First-principles data

With MACE-MPA-0 (machine-learned potential), we obtain for monoclinic Al12P6BiSb4As (Cm) (remark: without LO-TO splitting) a highest-frequency Γ mode without LO–TO splitting of 415 cm⁻¹.

With PET-OMat-S (machine-learned potential), we obtain for tetragonal ordered AlAs0.5Sb0.5 (P-4m2) (remark: without LO-TO splitting) a highest-frequency Γ mode without LO–TO splitting of 348 cm⁻¹.

Calculations on a two-dimensional (2D) nanosheet of ordered InSe0.5S0.5 with PBEsol (remark: without LO-TO splitting) yield a highest-frequency Γ mode without LO–TO splitting of 288 cm⁻¹.

Calculations on tetragonal SnMgTe2 (P4/mmm) with PBE (remark: without LO-TO splitting) yield a highest-frequency Γ mode without LO–TO splitting of 106 cm⁻¹.

Experiment gives SiSe2 (bulk chain structure of edge-sharing tetrahedra, Ibam) a highest zone-centre phonon of 515 cm⁻¹ (Raman). Calculations on hexagonal silicon diselenide (P6222) with PET-OMAD-S+D3(BJ) (machine-learned potential) (remark: without LO-TO splitting) yield a highest-frequency Γ mode without LO–TO splitting of 495 cm⁻¹.

With PET-OMAD-S (machine-learned potential), we obtain for TaNbP2 (P-6m2) (at 4 GPa) (remark: without LO-TO splitting) a highest-frequency Γ mode without LO–TO splitting of 409 cm⁻¹.

With PBE+D3, we obtain for a two-dimensional (2D) nanosheet of bismuth tellurochloride (-1.6% uniaxial strain along the shortest lattice vector) (remark: without LO-TO splitting) a highest-frequency Γ mode without LO–TO splitting of 192 cm⁻¹.

With PBEsol, we obtain for InBNSb (R3m) (remark: without LO-TO splitting) a highest-frequency Γ mode without LO–TO splitting of 891 cm⁻¹.

With SevenNet-0 (machine-learned potential), we obtain for monoclinic Cu5In3O4 (C2/m) (remark: without LO-TO splitting) a highest-frequency Γ mode without LO–TO splitting of 640 cm⁻¹.

With PBE+D3(BJ), we obtain for orthorhombic GaSBr (Pmmn) (-3.6% [010] uniaxial strain) (remark: without LO-TO splitting) a highest-frequency Γ mode without LO–TO splitting of 381 cm⁻¹.

With PBEsol, we obtain for cubic SnK4Te4 (P-43m) (remark: without LO-TO splitting) a highest-frequency Γ mode without LO–TO splitting of 183 cm⁻¹.

Calculations on trigonal SnCdAg2 (P3m1) with PBE (remark: without LO-TO splitting) yield a highest-frequency Γ mode without LO–TO splitting of 142 cm⁻¹.

Calculations on CdZnS2 (P-4m2) with r2SCAN (remark: without LO-TO splitting) yield a highest-frequency Γ mode without LO–TO splitting of 310 cm⁻¹.

With PBEsol, we obtain for Fe2CoPd (P4/mmm) (remark: without LO-TO splitting) a highest-frequency Γ mode without LO–TO splitting of 264 cm⁻¹.

With PBEsol, we obtain for tetragonal SnNaP (P4/nmm) (remark: without LO-TO splitting) a highest-frequency Γ mode without LO–TO splitting of 239 cm⁻¹.

With revPBE, we obtain for cubic thallium lead iodide (Pm-3m) (remark: without LO-TO splitting) a highest-frequency Γ mode without LO–TO splitting of 50 cm⁻¹.

Calculations on tetragonal CsS2 (I4/mmm) with LDA (remark: without LO-TO splitting) yield a highest-frequency Γ mode without LO–TO splitting of 602 cm⁻¹.

Calculations on trigonal Al3Ga3As5Sb (P3m1) with LDA (remark: without LO-TO splitting) yield a highest-frequency Γ mode without LO–TO splitting of 379 cm⁻¹.

Calculations on a two-dimensional (2D) nanosheet of SnSSe (both in-plane lattice constants changed by -1.2%) with rev-vdW-DF2 (remark: without LO-TO splitting) yield a highest-frequency Γ mode without LO–TO splitting of 318 cm⁻¹.

With PBE, we obtain for cubic ZrMg7 (Fm-3m) (remark: without LO-TO splitting) a highest-frequency Γ mode without LO–TO splitting of 259 cm⁻¹.

Calculations on monoclinic ordered Si0.5Ge2.5Sb4 (Pm) with MACE-MPA-0 (machine-learned potential) (remark: without LO-TO splitting) yield a highest-frequency Γ mode without LO–TO splitting of 294 cm⁻¹.

Calculations on Cs2Zn3N2S (P6/mmm) with AM05 (remark: without LO-TO splitting) yield a highest-frequency Γ mode without LO–TO splitting of 837 cm⁻¹.

Measurements on unstrained TiO2 (anatase, I41/amd) find a highest zone-centre phonon of 639 cm⁻¹ (powder, Raman). Calculations on anatase TiO2 (I41/amd) (-2.25% uniaxial strain along [001], other dimensions held) with rev-vdW-DF2 (remark: without LO-TO splitting) yield a highest-frequency Γ mode without LO–TO splitting of 646 cm⁻¹.

With SevenNet-l3i5 (machine-learned potential), we obtain for cubic CsSbP2 (Fd-3m) (remark: without LO-TO splitting) a highest-frequency Γ mode without LO–TO splitting of 341 cm⁻¹.